Calculated properties

[r2SCAN+rVV10] NaAl₂₃N₂₄ (sodium aluminum nitride) in #146: maximum local spin moment = 0.468 μ_B
[hybrid DFT (HSE06)] Gd₃SbO₃ in #12, barium incorporated on the gadolinium sublattice (site 2 of 3), 8.33% Ba doping (remark: not the ground state): maximum local spin moment = 6.930 μ_B
[hybrid DFT (HSE06)] Co₄InO₈ (cobalt indium oxide) in #216, (001) surface plane, thickness t = 12.2 Å (remark: doubtful: differences from other cells or methods may come from unequal k-meshes, smearings or other settings): maximum local spin moment = 1.421 μ_B
[r2SCAN+rVV10] Rh4CoAl5 in P4/mmm, (101) surface, 11.6 Å film: maximum local spin moment = 0.938 μ_B
[hybrid DFT (HSE06)] NiC₂N₂S₂ in #12: maximum local spin moment = 1.568 μ_B [measured: ordered moment 1.75 μB (for Ni, at 1.5 K, by neutron diffraction, on a powder)]
[DFT (r2SCAN)] Eu₂RuH₆ (europium ruthenium hydride) in #225, (110) surface plane, thickness t = 7.8 Å: maximum local spin moment = 6.572 μ_B
[HSE03] VSnO₂ (vanadium tin oxide) in #166, (112̄0) surface plane, thickness t = 4.6 Å: maximum local spin moment = 1.694 μ_B
[GAM] NdSc₃O₈ (neodymium scandium oxide) in #8: maximum local spin moment = 3.120 μ_B
[DFT (PBEsol)] RbFeS₂ (rubidium iron sulfide) in #15, (001) surface plane, thickness t = 4.8 Å: maximum local spin moment = 2.298 μ_B
[r2SCAN+rVV10] TiV2MoO10 in P4, neutral V vacancy, 28-atom cell (remark: doubtful: differences from other cells or methods may come from unequal k-meshes, smearings or other settings): maximum local spin moment = 0.410 μ_B
[GAM] Cd₃Zn₄O₇ (cadmium zinc oxide) in #160, neutral cadmium vacancy (site 2 of 3), 42-atom supercell: maximum local spin moment = 0.452 μ_B
[TASK] MoTlOI4 in C2, sheet, 3 layers (remark: not the ground state): maximum local spin moment = 1.029 μ_B
[r2SCAN+SOC] rhombohedral neodymium oxyfluoride, (0001) surface plane, thickness t = 6.5 Å: maximum local spin moment = 2.677 μ_B, largest magnitude of the atomic orbital moment μL = 0.520 μ_B
[HISS] CuV2O6 in P-1: maximum local spin moment = 0.785 μ_B [measured: ordered moment 0.72 μB (triclinic, for Cu, 0 K, powder neutron diffraction with NMR extrapolation)]
[hybrid DFT (HSE06)] ordered TaW₀.₅Mo₀.₅S₄ in #156, vanadium incorporated on the tantalum sublattice (site 1 of 2), 1 out of 6: maximum local spin moment = 1.673 μ_B
[hybrid DFT (HSE06)] Cd₂CuP₂O₈ in #2, (001) surface plane, thickness t = 19.5 Å: maximum local spin moment = 0.773 μ_B
[DFT (r2SCAN)] MgMnF₄ (magnesium manganese fluoride) in #15, (001) surface plane, thickness t = 3.6 Å: maximum local spin moment = 4.414 μ_B
[DFT (r2SCAN)] SnCr₂Te₄ (tin chromium telluride) in #141 (remark: doubtful: the moment doesn't fit the electron count, so bands are partly filled on this k-mesh): maximum local spin moment = 3.518 μ_B
[DFT-LDA] Li₈TeSe₃O₁₆ in #3, neutral lithium vacancy (site 3 of 5), 28-atom supercell (remark: doubtful: the cell, or its vacuum, may be too small for this result): maximum local spin moment = 0.303 μ_B
[PBEsol+U] MnHfF₆ (manganese hafnium fluoride) in #148, (101̄0) surface plane, thickness t = 6.7 Å: maximum local spin moment = 4.737 μ_B
[r2SCAN+rVV10] chalcopyrite silver indium telluride, cobalt incorporated on the silver sublattice, 1 out of 8: maximum local spin moment = 1.984 μ_B
[HISS] Cs2K2OsO4 in C2/m, (010) surface, 12.8 Å film: maximum local spin moment = 1.028 μ_B
[DFT (r2SCAN)] CeCo₂Ge₂ (cerium cobalt germanide) in #139, (100) surface plane, thickness t = 4.0 Å: maximum local spin moment = 0.000 μ_B
[DFT (r2SCAN)] Sr2H2BrI in P4mm, Te substituting for I, 1 in 8 (remark: doubtful): maximum local spin moment = 0.594 μ_B
[r2SCAN+rVV10] ZnCrPO₅ in #2: maximum local spin moment = 2.473 μ_B
[LDA+U] LiCrGe₂O₆ in #15, (001) surface plane, thickness t = 5.1 Å: maximum local spin moment = 2.855 μ_B
[PBEsol+SOC] Cs₂CuMnI₃Cl₃ in #42: maximum local spin moment = 4.107 μ_B, largest magnitude of the atomic orbital moment μL = 0.015 μ_B
[hybrid DFT (HSE06)] rubidium manganese trichloride in #127 (remark: not the ground state): maximum local spin moment = 4.510 μ_B [measured: RbMnCl3 (phase not stated): ordered moment 4.2 μB (for Mn, 4.2 K, from (102) magnetic line, neutron diffraction)]
[PBEsol+U] Na₂Li₂NpO₅ (sodium lithium neptunium oxide) in #8, (010) surface plane, thickness t = 6.7 Å: maximum local spin moment = 1.042 μ_B
[HSE06+D3(BJ)] MnRuSe₂ (manganese ruthenium selenide) in #115 (remark: doubtful): maximum local spin moment = 3.842 μ_B
[DFT (r2SCAN)] KGeVCl₆ in #149: maximum local spin moment = 2.082 μ_B
[DFT-LDA] NaLiReI6 in P312 (remark: not the ground state): maximum local spin moment = 2.030 μ_B